When unstrained GdNi (orthorhombic CrB type, Cmcm) is measured, the saturation moment per atom is 3.6 μB (earlier magnetization measurement). According to PBE, GdNi [Cmcm] (uniaxially strained by -3.6% along [001], zero transverse strain) has a net moment of 3.6 μB per atom.
At the LDA level, Sc2BiFeO6 [Cm] shows a net moment of 0.5 μB per atom.
According to PBE, CrHfCN [R3m] (remark: not the ground state) has a net moment of 0.6 μB per atom.
According to PBE+U, cubic cobaltosic oxide (remark: not the ground state; doubtful: the run may have ended in a false, metastable or unconverged electronic or spin state) has a net moment of 1.4 μB per atom.